{"formula": "AlGaN2", "sg": "P-4m2, no. 115", "xc": "PBE+D3(BJ)", "theoretical electronic band gap [eV]": 2.70}
{"formula": "STeZn2", "sg": "P3m1, no. 156", "case": "biaxially strained by +2% in the (0001) plane", "xc": "HSE06@PBE", "theoretical electronic band gap [eV]": 1.09, "measured": "unstrained ZnS0.5Te0.5 (alloy): band gap 2.36 eV"}
{"formula": "chalcopyrite ZnGeP2", "sg": "I-42d", "xc": "DFT-PBEsol", "theoretical electronic band gap [eV]": 1.10, "measured": "band gap 2.0 eV (single crystal, absorption edge and electroreflectance)"}
{"formula": "Zr2Ag", "sg": "I4/mmm", "case": "+1.5% biaxial strain in the (001) plane, other dimensions held", "xc": "AM05", "theoretical electronic band gap [eV]": 0.00}
{"formula": "Al2As3Ga", "sg": "Imm2, no. 44", "xc": "DFT-PBEsol", "theoretical electronic band gap [eV]": 1.34}
{"formula": "CsCl-type RuSi", "sg": "Pm-3m", "xc": "revPBE", "theoretical electronic band gap [eV]": 0.00, "measured": "RuSi (P213): band gap 0.26 eV (electrical transport)"}
{"formula": "Sc2InN3", "sg": "P-3m1", "xc": "r²SCAN0", "theoretical electronic band gap [eV]": 3.18}
{"formula": "Cd2SSe", "sg": "P-4m2, no. 115", "case": "biaxially strained by -0.8% in the (001) plane", "xc": "DFT-PBEsol", "theoretical electronic band gap [eV]": 0.64}
{"formula": "zinc blende AsGa", "case": "external pressure of 4 GPa", "xc": "DFT-r2SCAN", "theoretical electronic band gap [eV]": 1.37, "measured": "AsGa (F-43m) at ambient pressure: band gap 1.42 eV (300 K, bulk)"}
{"formula": "Li4HI3", "sg": "Pm-3m", "xc": "DFT-HSE06", "theoretical electronic band gap [eV]": 4.28}
{"formula": "rhombohedral FOY", "sg": "R-3m, no. 166", "case": "external pressure of 5 GPa", "xc": "DFT-PBEsol", "theoretical electronic band gap [eV]": 5.03, "measured": "FOY (R-3m) at ambient pressure: band gap 7.2 eV (powder)"}
{"formula": "CdPbF4", "sg": "P4/mmm", "xc": "GLLB-SC", "theoretical electronic band gap [eV]": 5.23}